formula & symmetry & method & volume per atom [Å³ per atom] & experimental value \\
\hline
Pd4S & No. 114 & DFT-PBEsol & 14.4 & - \\
InGa3Al2P2As4 & No. 6 & DFT-PBEsol & 22.7 & - \\
TiGeO4 & No. 65 & DFT-r2SCAN & 9.9 & - \\
InAlPAs & No. 156 & GFN1-xTB (tight binding) & 23.6 & - \\
In2GaAl3P6 & No. 157 & DFT-PBE & 22.6 & - \\
LaAlO3 & No. 74 & r2SCAN+D3(BJ) & 10.8 & LaAlO3 (Pm-3m): volume = 11.08 Å³/atom (diffraction) \\
Sc3BiO4Se2 & No. 38 & DFT-PBE & 16.2 & - \\
HgCdTe2 & No. 115 & Stillinger-Weber (force field) & 33.8 & - \\
TlVO3 & No. 57 & DFT-r2SCAN & 16.7 & - \\
MgCdAl4O8 & No. 216 & MACE-MPA-0+D3(BJ) (machine-learned potential) & 10.1 & - \\
W2Mo & Fmmm & PET-OMat-S (machine-learned potential) & 16.0 & - \\
MgZnCdHgSe4 & No. 6 & DFT (LDA) & 25.8 & - \\
Sc6AlInN8 & No. 3 & DFT-PBEsol & 11.1 & - \\
fluorite-type AuGa2 & - & SevenNet-l3i5 (machine-learned potential) & 20.0 & volume = 18.57 Å³/atom (diffraction) \\
Al4SnGeSi2O14 & No. 8 & DFT-PBE & 11.1 & - \\
K2Bi3Pb & No. 166 & DFT-r2SCAN & 36.0 & - \\
CdMgSTe & No. 156 & PET-MAD-S 1.6 (machine-learned potential) & 29.0 & - \\
Ga5PAs2Sb2 & Imm2 & PET-MAD-S 1.6 (machine-learned potential) & 24.5 & - \\
SnSi3C4 & No. 215 & PET-MAD-S 1.6 (machine-learned potential) & 11.7 & - \\
KAgAlF5 & No. 47 & RPBE & 16.8 & - \\
ZnSiN2 & No. 166 & DFT-PBEsol & 8.6 & - \\
SrTiNi2Sb2 & No. 160 & DFT-PBE & 21.7 & - \\
L12 Fe3Ni & - & SevenNet-0 (machine-learned potential) & 11.6 & - \\
ScCdAlO4 & No. 160 & MACE-MPA-0 (machine-learned potential) & 12.1 & - \\